Calculated properties

r2SCAN gives AgSbO3 (Fd-3m) a computed band-gap energy of 0.95 eV. Experiment gives it a band gap of 2.3 eV (powder, spectroscopic ellipsometry).
DD-r2SCANH with spin-orbit coupling predicts that RbBF4 (I4_1/amd) has a computed band-gap energy of 14.65 eV.
HSE06 predicts that Cs2GeBrCl3 (Cm) has a computed band-gap energy of 2.86 eV.
r2SCAN+rVV10 gives K5BP2Cl2 (Cmmm) a computed band-gap energy of 1.81 eV.
HSE06 predicts that Rb7Au3W2O8 (Cm) has a computed band-gap energy of 3.17 eV.
r2SCAN+rVV10 predicts that Tl2Ni2Te3 (I4/mmm) has a computed band-gap energy of 0.00 eV.
HSE06 gives Li3NbS4 (Pm-3m) a computed band-gap energy of 0.00 eV.
HSE06 gives Al2Ge2Te5 (P-3m1) a computed band-gap energy of 0.70 eV.
PBEsol predicts that LaOsH8 (I-4m2) has a computed band-gap energy of 0.00 eV.
HSE06 predicts that Hg6(PF6)Te4F3 (P1) has a computed band-gap energy of 3.38 eV.
HSE06 gives YCd2GaS4 (P-3m1) a computed band-gap energy of 1.73 eV.
r2SCAN+rVV10 predicts that KMg3Pt2 (P6/mmm) has a computed band-gap energy of 0.00 eV.
HSE06 predicts that Hg2MoO4·H2O (C2/c) has a computed band-gap energy of 3.49 eV.
G0W0 with spin-orbit coupling gives BaPbO2 (C2/c) a computed band-gap energy of 2.99 eV.
r2SCAN gives SrThNb2O8 (C2) a computed band-gap energy of 4.30 eV.
HSE06 predicts that NaTh2As3 (Immm) has a computed band-gap energy of 0.58 eV.
DD-r2SCANH with spin-orbit coupling predicts that ordered Rb0.5Li0.5CuCl2 (I222) has a computed band-gap energy of 5.36 eV.
HSE06 predicts that K2SrCdSb2 (Pmc2_1) has a computed band-gap energy of 0.90 eV.
r2SCAN+rVV10 predicts that WOSCl2 (Imm2) has a computed band-gap energy of 2.21 eV.
HSE06 gives NaAgPdCl6 (P312) a computed band-gap energy of 1.11 eV.
DD-r2SCANH with spin-orbit coupling predicts that KI3O8 (P-42_1m) has a computed band-gap energy of 5.55 eV.
HSE06 gives Rb2TiOCl4 (P4mm) a computed band-gap energy of 4.47 eV.
DD-RSH-CAM with spin-orbit coupling predicts that NaAlSe2 (I4/mcm) has a computed band-gap energy of 3.96 eV.
r2SCAN gives β-tin-type InSb a computed band-gap energy of 0.00 eV. Measurements on InSb (F-43m) find a band gap of 0.17 eV (298 K).
HSE06 predicts that orthorhombic CaTiO3 has a computed band-gap energy of 3.95 eV. As measured, it has a band gap of 3.5 eV (powder).
HSE06 predicts that RaPb2F6 (I4/mmm) has a computed band-gap energy of 5.33 eV.
HSE06 predicts that Al2PBr3 (P2_1/m) has a computed band-gap energy of 3.04 eV.
HSE06 predicts that CuCd4PS3 (P3m1) has a computed band-gap energy of 0.15 eV.
r2SCAN predicts that Cs2RbLuF6 (P2_1/c) has a computed band-gap energy of 6.13 eV.
HSE06 predicts that Bi2TaSbO8 (P-1) has a computed band-gap energy of 3.95 eV.
HSE06 predicts that InSnPS (P3m1) has a computed band-gap energy of 1.12 eV.
HSE06 gives Sc2Ta4O2Se11 (P-3m1) a computed band-gap energy of 0.00 eV.